Q: What does GGA-PBEsol give for CaZrSi2 (space group Amm2)?
A: The a-axis lattice constant is 3.723 Å, the b is 4.051 Å, the lattice parameter c is 10.33 Å, the theoretical density is 3.997 g/cc, the ⟨d_NN⟩ is 2.622 Å and the d_min(Zr–first shell) is 2.805 Å.

Q: What does GGA-PBE give for β-zirconium molybdate?
A: The a-axis lattice constant is 11.50 Å, the b is 8.088 Å, the lattice parameter c is 7.573 Å, the theoretical density is 4.594 g/cc, the ⟨d_NN⟩ is 1.842 Å and the angle between the a and c axes of the conventional cell is 122.4 degrees.
Measurements on ZrMo2O8 (C2/c) find a = 11.424, b = 7.93, c = 7.461 Å (single crystal, 293 K, single-crystal X-ray diffraction, on the paper's own axes) and a density of 4.771 g/cm³ (monoclinic, powder, X-ray density, X-ray diffraction).

Task: estimate the rev-vdW-DF2 result for HfMoS2Te2 (space group P3m1) (+0.8% biaxial strain in the (0001) plane).
Answer: a-axis lattice constant 3.520 Å, lattice parameter c 13.15 Å, theoretical density 6.986 g/cc, ⟨d_NN⟩ 2.601 Å, d_min(Hf–first shell) 2.500 Å and longest Hf–neighbour distance in the first coordination sphere 2.500 Å

Q: What does GGA-PBE give for TaSi3C4 (space group Cm) (+1.5% biaxial strain in the (100) plane)?
A: The a-axis lattice constant is 9.676 Å, the b is 2.629 Å, the lattice parameter c is 7.273 Å, the theoretical density is 5.897 g/cc, the ⟨d_NN⟩ is 1.798 Å and the d_min(Ta–first shell) is 2.167 Å.

Q: What does PBE+D3(BJ) give for ordered Hf0.5Zr0.5Cl4 (space group P2) (at 4 GPa)?
A: The a-axis lattice constant is 5.955 Å, the b is 6.881 Å, the lattice parameter c is 5.936 Å, the theoretical density is 4.000 g/cc, the ⟨d_NN⟩ is 2.369 Å and the d_min(Zr–first shell) is 2.303 Å.

Task: estimate the r²SCAN result for PtNiGe2 (space group Pmn21) (+0.5% biaxial strain in the (001) plane).
Answer: a-axis lattice constant 3.637 Å, b 5.539 Å, lattice parameter c 5.975 Å, theoretical density 11.01 g/cc, ⟨d_NN⟩ 2.427 Å and d_min(Ge–first shell) 2.413 Å

Task: estimate the GGA-PBEsol result for MgZnSiO4 (space group Imma) (+1.6% biaxial strain in the (001) plane).
Answer: a-axis lattice constant 5.719 Å, b 5.851 Å, lattice parameter c 8.368 Å, theoretical density 4.312 g/cc, ⟨d_NN⟩ 1.859 Å and d_min(Zn–first shell) 2.046 Å

Task: estimate the GGA-PBEsol result for scandium niobate (space group P-4m2) (at 12 GPa).
Answer: a-axis lattice constant 3.432 Å, lattice parameter c 5.009 Å, theoretical density 5.681 g/cc, ⟨d_NN⟩ 1.993 Å and average distance from the Sc site to its 8 nearest neighbors 2.168 Å

Q: What does PBE+D3(BJ) give for O3-nickel dioxide (+1.2% biaxial strain in the (0001) plane)?
A: The a-axis lattice constant is 2.848 Å, the lattice parameter c is 14.22 Å, the theoretical density is 4.521 g/cc, the ⟨d_NN⟩ is 1.890 Å, the d_min(O–first shell) is 1.890 Å and the longest O–neighbour distance in the first coordination sphere is 1.890 Å.

Q: What does GGA-PBE give for ordered InP0.8As0.2 (space group I-4m2) (+1.5% biaxial strain in the (001) plane)?
A: The a-axis lattice constant is 4.313 Å, the lattice parameter c is 29.50 Å, the theoretical density is 4.679 g/cc, the ⟨d_NN⟩ is 2.606 Å, the d_min(In–first shell) is 2.599 Å and the longest In–neighbour distance in the first coordination sphere is 2.662 Å.

Q: What does GGA-PBEsol give for Fe2Ga (space group Cmmm) (at 3 GPa)?
A: The a-axis lattice constant is 4.019 Å, the b is 6.969 Å, the lattice parameter c is 2.490 Å, the theoretical density is 8.637 g/cc, the ⟨d_NN⟩ is 2.377 Å and the d_min(Ga–first shell) is 2.490 Å.

Task: estimate the GGA-PBE result for ordered Hf0.5Zr0.5Si (space group Pmc21) (+1.6% biaxial strain in the (010) plane).
Answer: a-axis lattice constant 3.858 Å, b 5.243 Å, lattice parameter c 7.073 Å, theoretical density 7.566 g/cc, ⟨d_NN⟩ 2.614 Å and d_min(Hf–first shell) 2.732 Å

Q: What does GGA-PBE give for BaSrCuO3 (space group Imm2)?
A: The a-axis lattice constant is 3.714 Å, the b is 4.096 Å, the lattice parameter c is 12.95 Å, the theoretical density is 5.671 g/cc, the ⟨d_NN⟩ is 2.184 Å and the d_min(O–first shell) is 1.930 Å.

Q: What does LDA give for GeSc2TeS3 (space group Imm2) (+1.2% biaxial strain in the (001) plane)?
A: The a-axis lattice constant is 5.396 Å, the b is 5.444 Å, the lattice parameter c is 10.31 Å, the theoretical density is 4.238 g/cc, the ⟨d_NN⟩ is 2.467 Å and the d_min(Te–first shell) is 2.742 Å.

Task: estimate the GGA-PBE result for TaNbCN (space group Pmm2) (-2% uniaxial strain along [010]).
Answer: a-axis lattice constant 3.015 Å, b 5.632 Å, lattice parameter c 5.224 Å, theoretical density 11.23 g/cc, ⟨d_NN⟩ 2.219 Å and d_min(N–first shell) 2.203 Å

Task: estimate the LDA result for delta-niobium nitride.
Answer: a-axis lattice constant 4.358 Å, theoretical density 8.583 g/cc and ⟨d_NN⟩ 2.179 Å
In the lab, NbN (Fm-3m) shows a = 4.375 Å (B1) and a density of 8.371 g/cm³ (NaCl type, 298 K, theoretical, from lattice constants).

Task: estimate the GGA-PBE result for lithium antimonide (space group Fm-3m) (+1.2% biaxial strain in the (111) plane).
Answer: a-axis lattice constant 6.603 Å, theoretical density 3.290 g/cc, ⟨d_NN⟩ 2.834 Å, d_min(Li–first shell) 2.833 Å, longest Li–neighbour distance in the first coordination sphere 2.868 Å and strain along the (111) plane normal -0.021 %
When unstrained Li3Sb (β, Fm-3m) is measured, the density is 3.34 g/cm³ (X-ray density). When unstrained Li3Sb (β, cF16, Fm-3m) is measured, a = 6.57 Å.

Task: estimate the GGA-PBEsol result for TaNb3N4 (space group Pmm2) (-1% biaxial strain in the (001) plane).
Answer: a-axis lattice constant 2.926 Å, b 5.463 Å, lattice parameter c 5.152 Å, theoretical density 10.40 g/cc, ⟨d_NN⟩ 2.178 Å and d_min(Nb–first shell) 2.176 Å

Task: estimate the r²SCAN result for orthorhombic zinc silicon nitride (space group Pna21) (+0.8% biaxial strain in the (010) plane).
Answer: a-axis lattice constant 5.279 Å, b 6.223 Å, lattice parameter c 5.065 Å, theoretical density 4.849 g/cc, ⟨d_NN⟩ 1.816 Å and d_min(Si–first shell) 1.738 Å
Experimentally, ZnSiN2 (Pna21) has a = 5.246, b = 6.28, c = 5.022 Å (powder XRD, on the paper's own axes).

Q: What does r2SCAN+D3(BJ) give for CdPSe3 (space group R-3) (-2% biaxial strain in the (0001) plane)?
A: The a-axis lattice constant is 6.387 Å, the lattice parameter c is 20.40 Å, the theoretical density is 5.258 g/cc, the ⟨d_NN⟩ is 2.301 Å, the d_min(Cd–first shell) is 2.789 Å and the longest Cd–neighbour distance in the first coordination sphere is 2.830 Å.
When unstrained CdPSe3 (rhombohedral, R-3) is measured, a = 6.512 Å and the density is 5.2 g/cm³ (calculated from X-ray cell).

Q: What does rVV10 give for GeS (space group Fm-3m)?
A: The a-axis lattice constant is 5.508 Å, the theoretical density is 4.161 g/cc, the ⟨d_NN⟩ is 2.754 Å and the d_min(Ge–any atom) is 2.754 Å.
Experimentally, GeS (amorphous) has a density of 3.31 g/cm³ (freshly precipitated powder).

Task: estimate the GGA-PBEsol result for Fe3Co2 (space group Fmmm).
Answer: a-axis lattice constant 2.784 Å, b 3.945 Å, lattice parameter c 19.77 Å, theoretical density 8.731 g/cc, ⟨d_NN⟩ 2.407 Å and d_min(Co–first shell) 2.405 Å

Task: estimate the PBE+D3(BJ) result for HfVSe4 (space group P-3m1) (+1% biaxial strain in the (0001) plane).
Answer: a-axis lattice constant 3.593 Å, lattice parameter c 23.42 Å, theoretical density 6.916 g/cc, ⟨d_NN⟩ 2.586 Å, d_min(Hf–first shell) 2.643 Å and longest Hf–neighbour distance in the first coordination sphere 2.644 Å

Task: estimate the GGA-PBEsol result for MoAg6 (space group Fm-3m).
Answer: a-axis lattice constant 8.050 Å, theoretical density 9.463 g/cc, ⟨d_NN⟩ 2.846 Å, d_min(Ag–first shell) 2.846 Å and longest Ag–neighbour distance in the first coordination sphere 2.846 Å